Simulation summary

When vacancy-ordered double perovskite cesium tellurium bromide is calculated with PET-MAD-S 1.6 (machine-learned potential), the cell volume per atom is 37.5 Å³/atom. In the lab, it shows a volume of 35.85 Å³/atom (diffraction).

We ran r2SCAN on ordered Si$_{0.5}$Ge$_{0.5}$ (space group #44) (-1.6% (001) biaxial strain) and found that its cell volume per atom is 22.0 Å³/atom.